tin silicide (Sn2Si) (space group P3m1) by DFT-r2SCAN → formation energy 0.14 eV/atom
zinc-blende BeS, -1% biaxial strain in the (111) plane by WC → volume 14.0 Å³/atom
indium gallium aluminum antimonide (In3GaAlSb5) (space group R3m), +4.5% shear strain between [0001] and [1-100] by DFT-r2SCAN → lowest optical phonon at the zone centre (negative if imaginary) 27.41 cm⁻¹
HgZnSSe (space group P63mc) by PET-OMat-S (machine-learned potential) → elastic constant C44 19.48 GPa, Poisson's ratio (Hill average) 0.318, longitudinal speed of sound in a polycrystal 3.615 km/s, transverse speed of sound in a polycrystal 1.867 km/s, elastic Debye temperature 212.2 K
Heusler ZrPd2Al (space group Fm-3m), +3% biaxial strain in the (001) plane by WC → lowest optical phonon at the zone centre (negative if imaginary) 63.54 cm⁻¹
Rb2TeCl4I2 (space group I4/m), on the lattice of Cs2TeCl4I2 by DFT-r2SCAN (remark: without LO-TO splitting) → highest zone-center phonon frequency 258 cm-1
ZrAuCuIn (space group F-43m), on the lattice of ZrIrCuIn by DFT-PBEsol → phonon-limited resistivity at 300 K 23.8 μΩ cm
LaYSbSe (space group P2/m) by DFT-HSE06 → theoretical band gap 0.00 eV
Ba4CuAu intermetallic (space group P2/m) by DFT-PBEsol → density of states within about 0.4 eV of the Fermi level 0.914 states/eV per atom, highest zone-centre vibration of the computed cell 101.1 cm⁻¹, energy of mixing from Ba2Cu and Ba2Au in the I4/mmm structure 0.633 meV/atom
Zr2VN3 (space group Immm) by MACE-MPA-0 (machine-learned potential) → bulk modulus 223 GPa
Cu3VSe3Te (space group R3m) by DFT-PBEsol → volume 21.8 Å³/atom
hafnium titanium vanadium nitride (HfTiVN3) (space group P3m1), +1.6% biaxial strain in the (0001) plane by DFT-r2SCAN → lowest optical phonon at the zone centre (negative if imaginary) 129.4 cm⁻¹
gold indium bismuth antimonide (Au2In2BiSb) (space group P-4m2), +3% biaxial strain in the (001) plane by DFT-HSE06 → theoretical band gap 0.00 eV
magnesium tin selenide (Mg5Sn3Se8) (space group R-3m) by DFT-HSE06 → volume 23.3 Å³/atom
K4Li4SeSTe2 (space group I4mm) by SCAN (remark: doubtful: it includes the strain energy of another functional's geometry) → energy of mixing from K2Li2SeTe and K2Li2STe in the P4mm structure 0.060 meV/atom
barium scandium arsenide (BaSc2As2) (space group I4/mmm) by DFT-r2SCAN → density of states within about 0.2 eV of the Fermi level 0.949 states/eV per atom, Drude plasma energy (mean over directions) 2.819 eV, Drude plasma energy (in the basal plane) 2.709 eV, Drude plasma energy (along c) 3.026 eV, resistivity times mean free path, ρλ (mean over directions) 18.62 10⁻¹⁶ Ω m², resistivity times mean free path, ρλ (in the basal plane) 17.80 10⁻¹⁶ Ω m²
calcium manganese rhodium phosphide (CaMnRhP2) (space group I-4m2) by PET-OMat-S (machine-learned potential) → volume 15.5 Å³/atom
B2 CoHf (space group Pm-3m) by DFT-PBEsol → density of states within about 0.4 eV of the Fermi level 0.952 states/eV per atom, spin polarisation near the Fermi level -5.36 %, highest zone-centre vibration of the computed cell 176.2 cm⁻¹, largest spin moment on one atom 0.641 μB
RuCd2 intermetallic (space group P4/mmm) by DFT-PBEsol → lowest optical phonon at the zone centre (negative if imaginary) 67.70 cm⁻¹
Cs3AuC4N4 (space group R3c) by DFT-r2SCAN → volume 25.4 Å³/atom
tin telluride (SnTe) (space group Pnma) by DFT-r2SCAN → volume 33.1 Å³/atom; vs observed: SnTe (Fm-3m): volume = 31.55 Å³/atom (diffraction)
ilmenite-type CuVO3 (space group R-3) by DFT-HSE06 → formation energy -1.74 eV/atom
Cd3ZnSe3Te (space group Pm) by DFT-HSE06 → formation energy -0.74 eV/atom
aluminum phosphide (AlP) (space group P4_2/mnm), +1.5% biaxial strain in the (100) plane by DFT-HSE06 → theoretical smallest direct gap 2.356 eV; vs observed: unstrained AlP (zincblende, F-43m): smallest direct gap = 3.58 eV (300 K)
MgNaAgSnS4 (space group I-4) by vdW-DF3-opt2 → mean electron effective mass 0.21 m_e
Sn2Ge9Si (space group P3m1) by DFT-r2SCAN → lowest optical phonon at the zone centre (negative if imaginary) 36.07 cm⁻¹
Cd3Se2Te (space group I-4m2) by SCAN → hole mass (harmonic mean over directions) 0.199 m_e
Sr2TlInBr2Cl4 (space group P1) by DFT-PBEsol → static dielectric constant 11.5
CdAl4Sb4Se (space group R3m) by SevenNet-l3i5 (machine-learned potential) → shear modulus (Hill average) 16.13 GPa, Young's modulus (Hill average) 43.13 GPa, elastic constant C11 67.70 GPa, elastic constant C12 33.82 GPa, elastic constant C13 30.21 GPa, elastic constant C33 73.83 GPa
B3N2As (space group R32), on the lattice of B3N2P by r²SCAN+rVV10 → mean distance to the nearest neighbour 1.548 Å, mean distance from the As site to its 3 nearest neighbours 2.005 Å
moncheite (PtTe2), -1% uniaxial strain along [11-20] by DFT-PBEsol (remark: doubtful: it relaxed to a cell whose proportions differ from the given one's by over 8%) → lowest optical phonon at the zone centre (negative if imaginary) 104.2 cm⁻¹
Li2GeF6 (space group P-31m) by DFT-r2SCAN → theoretical band gap 7.39 eV